First-principles data

[PET-OMat-S+D3(BJ) (machine-learned potential)] Al3P2Sb (I-4m2), under biaxial strain of +1.6% in the (001) plane: cell volume per atom = 23.2 Å^3/atom
[PET-OMAD-S (machine-learned potential)] YLuPt2Sb2 (P-4m2): cell volume per atom = 22.9 Å^3/atom
[PBEsol] Al2PSb (P-4m2), at 2 GPa: cell volume per atom = 23.9 Å^3/atom
[GFN1-xTB (tight binding)] Pd (Fm-3m), at 2 GPa: cell volume per atom = 15.6 Å^3/atom; vs measured: Pd (Fm-3m) at ambient pressure: volume 14.71 Å³/atom (diffraction)
[PBE] K3AgCl4 (Pm-3m): cell volume per atom = 29.2 Å^3/atom
[PBEsol] AlBP2 (R3m), uniaxial strain ε = -0.8% along [0001]: cell volume per atom = 15.7 Å^3/atom
[PET-OMAD-S (machine-learned potential)] Ni2Ga3 (P-3m1), under biaxial strain of +2% in the (0001) plane: cell volume per atom = 13.9 Å^3/atom; vs measured: unstrained Ni2Ga3 (P-3m1): volume 13.89 Å³/atom (diffraction)
[PBEsol] SrAlSiH (P3m1), under biaxial strain of -0.75% in the (0001) plane: cell volume per atom = 18.2 Å^3/atom